When zinc-blende GaAs (F-43m) is calculated with GGA-PBE, the volume per atom is 24.0 Å^3/atom. Experimentally, GaAs (F-43m) has a volume of 22.59 Å³/atom (diffraction).